compound, space group, system, expt., method, remark, result
Ge2Si, F222, "As substituting for Ge (next to 4 Si), under -1% of biaxial strain in the (110) plane ({100} on the underlying cubic axes), 5% As", -, LDA, -, calculated maximum gap around the Fermi energy 0.441 eV; calculated E_LUMO − E_HOMO 0.000 eV
(100) GeHgSe₂ surface, "Pmn2₁, no. 31", 3.9 Å thick layer, -, PBE, -, ionization energy 5.49 eV
C₂NbSi, "P3m1, no. 156", -, -, SevenNet-l3i5 (machine-learned potential), -, atomic volume 12.4 Å^3/atom
CuAu-ordered In₀.₅Ga₀.₅Sb, -, -, -, PET-OMat-S+D3(BJ) (machine-learned potential), -, InSb–GaSb mixing energy (F4̄3m endmembers as reference) 14.16 meV per atom
(010) orthorhombic GeN₂Zn surface, "Pna2₁, no. 33", 9.6 Å thick layer, -, MS2, -, electron affinity (EA) 4.31 eV
C₃Hf₄N, "Pm3̄m, no. 221", "V_N⁰ defect, 32 atoms per supercell", -, LDA, -, DOS near EF (about ±0.4 eV) 0.215 states/eV per atom
(101̄0) C₃HfTi₂ surface, "P3̄m1, no. 164", 10.9 Å thick layer, -, r2SCAN, -, DOS near EF (about ±0.2 eV) 0.445 states/eV per atom
CaF₄Mg, "P4/mmm, no. 123", "Ag_Ca defect, site fraction 1/4", -, vdW-DF2, -, total magnetization of the cell 1 μB; largest local spin magnetic moment μ_spin 0.563 μB
(101) C16 NiZr₂ surface, "I4/mcm, no. 140", 6.1 Å thick layer, -, PW91, -, DOS near EF (about ±0.2 eV) 1.243 states/eV per atom
NiPt, -, "(100)-oriented slab, parent-cubic {111} orientation, thickness of about 9 Å, with replacement of the outermost platinum by palladium", -, r2SCAN, -, electron work function 4.89 eV
Nb2VN3, Pmn21, "neutral Nb vacancy (site 1 of 2), 24-atom cell, from the pure elements", -, PBE, -, energy of formation 4.36 eV
InGa5N6, Pm, "neutral In-on-Ga antisite (site 3 of 5), 24-atom cell", -, HSE06@PBE, -, calculated maximum gap around the Fermi energy 1.969 eV; calculated E_LUMO − E_HOMO 1.969 eV
Al3GaO6, Cm, "Cd substituting for Al (site 3 of 3), 1 in 12", "Al3GaO6 (alloy, R-3c): band gap = 7.88 eV (film, XPS energy-loss onset)", PBE, -, calculated maximum gap around the Fermi energy 3.287 eV; calculated E_LUMO − E_HOMO 0.000 eV
Hf₂Se₆Zr, "P3̄m1, no. 164", "V_Zr⁰ defect, 36 atoms per supercell", -, PBE, doubtful, total magnetization of the cell 0.223 μB; largest local spin magnetic moment μ_spin 0.048 μB
(010) Ag₂CuSb surface, "Pmn2₁, no. 31", 10.3 Å thick layer, -, PBE+D3(BJ), -, calculated Eg 0.00 eV
monoclinic O₄WZn, -, "Wᵢ⁰ defect, 24-atom supercell, referenced to the pure elements", -, r2SCAN, doubtful: it includes the strain energy of another functional's geometry, energy of formation 4.13 eV